Benchmark for C6H18Cl2N18O4Zn (P3)

Volume. Calculations give 9.17 Å³/atom with r²SCAN+rVV10. Measurements give 9.71 Å³/atom (296 K, diffraction).